{"compound": "rhombohedral Y3Fe8Al", "space_group": "R3m, No. 160", "method": "DFT-r2SCAN", "largest site-resolved magnetic moment [Bohr magnetons]": 2.79, "volume magnetization μ0M [T]": 1.00, "abs(P(EF)) [%]": 2, "energy advantage of parallel spin alignment over the best alternative arrangement [meV per magnetic atom]": 32}
{"compound": "K3(SeO4)F", "space_group": "I4/mcm", "method": "DFT-r2SCAN", "calculated density [g/cc]": 3.06, "signed distance to the hull of all other phases (positive above) [meV per atom]": 0, "crystal binding energy relative to isolated atoms [eV atom⁻¹]": 3.78}
{"compound": "Lu2Fe3Si", "space_group": "P63/mmc", "system": "transition: Néel", "method": "PBE linear response, Monte Carlo", "Néel point calculated by the linear-response method [K]": 619}
{"compound": "NaVF3", "space_group": "R-3", "method": "r²SCAN+U", "calculated density [g/cc]": 3.37, "signed distance to the hull of all other phases (positive above) [meV per atom]": 24}
{"compound": "SrMnP2", "space_group": "Amm2", "system": "transition: Néel", "method": "r²SCAN fit to orders", "Curie–Weiss temperature ΘCW from exchange parameters fitted to magnetic orderings [K]": -2527, "magnon bandwidth from energy mapping [meV]": 225, "spin-wave velocity vsw from exchange constants fitted to different magnetic orders [km/s]": 44.7}
{"compound": "tetragonal Mg4Co2GeO8", "space_group": "P4/nmm, No. 129", "method": "r²SCAN+U", "total magnetic moment per atom [μB/atom]": 0.00}
{"compound": "tetragonal CaAu2O4", "space_group": "I41/a, No. 88", "method": "r²SCAN+rVV10", "V/N [Å3/atom]": 12.8, "measured": "volume 12.86 Å³/atom (diffraction)"}
{"compound": "monoclinic KBiP2S6", "space_group": "P21, No. 4", "method": "r²SCAN with spin-orbit coupling", "r²SCAN spin-splitting energy ΔE at the VBM [meV]": 3, "r2SCAN-calculated Rashba SOC parameter α of the VB edge [eV Å]": 0.08, "r2SCAN share of the spin texture along one axis near the VBM [%]": 94, "overall single-axis fraction of the VBM spin texture (r2SCAN) [%]": 94, "r2SCAN spin splitting at the conduction band minimum [meV]": 133}
{"compound": "hexagonal CsCrBr3", "space_group": "P63/mmc, No. 194", "method": "r²SCAN+rVV10", "total magnetic moment per atom [μB/atom]": 0.00}
{"compound": "rhombohedral Co2O3", "space_group": "R-3c, No. 167", "system": "spin-restricted", "method": "DFT-PBE", "E_form [eV atom⁻¹]": -1.04}
{"compound": "orthorhombic KScF4", "space_group": "Cmcm, No. 63", "method": "DFT-r2SCAN", "calculated density [g/cc]": 2.68, "signed distance to the hull of all other phases (positive above) [meV per atom]": 4, "crystal binding energy relative to isolated atoms [eV atom⁻¹]": 5.29}
{"compound": "tetragonal K2ZnTe2", "space_group": "I4/mmm, No. 139", "method": "an optimally tuned hybrid with spin-orbit coupling", "calculated bandgap [eV]": 4.36, "measured": "K2ZnTe2 (Ibam): band gap 3.0 eV (powder, optical)"}
{"compound": "CsMg2Mn2As3", "space_group": "P4mm", "method": "r²SCAN+rVV10", "largest site-resolved magnetic moment [Bohr magnetons]": 4.06, "volume magnetization μ0M [T]": 0.00, "energy advantage of parallel spin alignment over the best alternative arrangement [meV per magnetic atom]": -346}
{"compound": "rhombohedral Ca2ScSbO6", "space_group": "R3, No. 146", "method": "r²SCANh", "V/N [Å3/atom]": 12.3}
{"compound": "rhombohedral MnZrCl6", "space_group": "R-3, No. 148", "method": "r²SCAN+U", "calculated Eg (direct) [eV]": 2.96}
{"compound": "monoclinic MgMn3NCl5", "space_group": "P21/m, No. 11", "method": "r²SCAN+U+rVV10", "calculated Eg (direct) [eV]": 2.23}